Simulation summary

PBEsol run on CdMnTe2 (No. 8), -1.5% strain applied along the [010] axis finished: net magnetic moment = 0.00 μB per atom
r2SCAN run on Sr2RuNbO6 (No. 123), +2% strain applied along the [001] axis finished: net magnetic moment = 0.10 μB per atom
r2SCAN run on Na5NiSN2 (No. 123) finished: net magnetic moment = 0.11 μB per atom
PBE run on Pb2TiNbO6 (No. 123) finished: net magnetic moment = 0.00 μB per atom
PBE+U run on Rb2NiC2O6 (Fdd2) finished: net magnetic moment = 0.00 μB per atom
SCAN run on PbFeZr2O6 (No. 123), fixed PbCaZr2O6 cell finished: net magnetic moment = 0.40 μB per atom
PBE run on beta-NiMn, at a pressure of 1.5 GPa finished: net magnetic moment = 2.20 μB per atom
r²SCAN+rVV10 run on Mo2ReS6 (No. 156), at a pressure of 1 GPa (remark: doubtful) finished: net magnetic moment = 0.11 μB per atom
PBEsol run on NiAs-type CrTe finished: net magnetic moment = 1.70 μB per atom [experiment: saturation moment per atom = 1.2 μB]
PBE run on CuCdZn2O4 (No. 6) finished: net magnetic moment = 0.13 μB per atom
LDA run on Li3Co2NiO6 (No. 12), +0.8% equibiaxial strain in (001) finished: net magnetic moment = 0.08 μB per atom
PBEsol run on MnLi (No. 221), fixed MnV cell finished: net magnetic moment = 1.64 μB per atom
PBE run on Re3Mn3In2C2 (P-4m2), -4.5% biaxial strain in the (001) plane (remark: not the ground state) finished: net magnetic moment = 0.62 μB per atom
SCAN run on RbCuMnN2 (No. 115), fixed RbCuTaN2 cell finished: net magnetic moment = 0.60 μB per atom
r2SCAN run on Cr2SeO6 (No. 136) finished: net magnetic moment = 0.00 μB per atom
PBEsol run on SrCdRuO4 (I4mm) (remark: doubtful) finished: net magnetic moment = 0.03 μB per atom
PBE run on FeOCl (No. 13) finished: net magnetic moment = 0.00 μB per atom
PBE+U run on AgAu2VO4 (C2/c) finished: net magnetic moment = 0.00 μB per atom
HSE06 run on LaVS4 (No. 10), fixed LaVSe4 cell finished: net magnetic moment = 0.33 μB per atom
r2SCAN run on CoFe (No. 65) finished: net magnetic moment = 2.31 μB per atom [experiment: CoFe (CsCl type (B2), Pm-3m): saturation moment per atom = 2.35 μB (atomically ordered)]
LDA+U run on NaFeO2 (No. 12), +0.5% equibiaxial strain in (100) finished: net magnetic moment = 0.00 μB per atom [experiment: unstrained NaFeO2 (R-3m): saturation moment per atom = 1.25 μB (in a saturating field, pulsed-field magnetization to 25 T)]
r2SCAN run on Ti3Co5 (No. 229) finished: net magnetic moment = 0.61 μB per atom
PBEsol run on Mn2OSe (No. 166) finished: net magnetic moment = 2.02 μB per atom
revTPSS run on DyTaO4 (P2/c), +2% biaxial strain in the (010) plane finished: net magnetic moment = 0.83 μB per atom
PBEsol run on Fe4Co (No. 139) finished: net magnetic moment = 2.22 μB per atom
PBE+U run on BaCoMnF7 (No. 5) finished: net magnetic moment = 0.00 μB per atom
PBE+U run on Gd2Fe14Al3 (No. 166) finished: net magnetic moment = 0.74 μB per atom
r2SCAN run on V4AlTe8 (No. 216), fixed Nb4AlTe8 cell finished: net magnetic moment = 0.54 μB per atom
HSEsol run on MnAl2Te4 (I-42m), +3.6% shear strain between [001] and [100] finished: net magnetic moment = 0.00 μB per atom
rSCAN run on CoAl (No. 166), ferromagnetic configuration finished: net magnetic moment = 0.50 μB per atom
PBE+U run on CrMnSb2O6 (No. 146) finished: net magnetic moment = 0.70 μB per atom
PBE+U run on Sr2MnGe2O8 (No. 100) finished: net magnetic moment = 0.23 μB per atom